Calculations on Hg₂Rh₄Mg₅ (I4/mmm) with r²SCAN yield a total magnetic moment per atom of 0.0 μB per atom.
Calculations on Al₂GaInTe₆ (P2₁) with HSE06 yield a total magnetic moment per atom of 0.0 μB per atom.
With r²SCAN, we obtain for Zr₄BaN₅ (C2/m) a total magnetic moment per atom of 0.0 μB per atom.
Calculations on Cu2SiSe3 (P31) with HSE06 yield a total magnetic moment per atom of 0.0 μB per atom.
With r²SCAN, we obtain for WNa₈O₆ (R3̄) a total magnetic moment per atom of 0.0 μB per atom.
Calculations on Ga₃Pt₅ (Pmma) with r²SCAN yield a total magnetic moment per atom of 0.0 μB per atom.
With r2SCAN+rVV10, we obtain for Ta4Se9 (P3m1) (remark: the magnetic order is undecided) a total magnetic moment per atom of 0.0 μB per atom.
Calculations on Sn₄HfMg₄GeF₃₀ (P1̄) with r²SCAN yield a total magnetic moment per atom of 0.0 μB per atom.
With r2SCAN+rVV10, we obtain for In₁₀MgSe₁₀S₆ (C2/m) a total magnetic moment per atom of 0.0 μB per atom.
With r²SCAN, we obtain for CoHoC₂ (Amm2) (remark: 4f moments left out) a total magnetic moment per atom of 0.0 μB per atom. In the lab, it shows a saturation moment per atom of 1.775 μB (2 K, spontaneous magnetisation along the easy a axis).
With r²SCAN, we obtain for rock-salt PaN a total magnetic moment per atom of 0.0 μB per atom.
Calculations on Al₃Cu₄Te₇ (C2) with r²SCAN yield a total magnetic moment per atom of 0.0 μB per atom.